| compound | symmetry | case | expt. | functional | calculated direct band gap [eV] |
|---|---|---|---|---|---|
| halite (sodium chloride) | - | - | band gap 9.0 eV | GW (G0W0 from PBE) | 8.035 |
| ordered In0.5Ga0.5N | P3m1 | - | In0.5Ga0.5N (alloy, wurtzite, P63mc): band gap 1.75 eV (film, 295 K, optical absorption) | HSE | 1.261 |
| barium magnesium fluoride (BaMgF4) | R-3m | - | BaMgF4 (Cmc21): optical gap 9.5 eV (absorption onset from transmission and excitation spectra) | rev-vdW-DF2 | 5.759 |
| ZrSiC2 | P3m1 | (0001) in-plane biaxial strain of +0.8% | - | HSE06@PBE | 1.716 |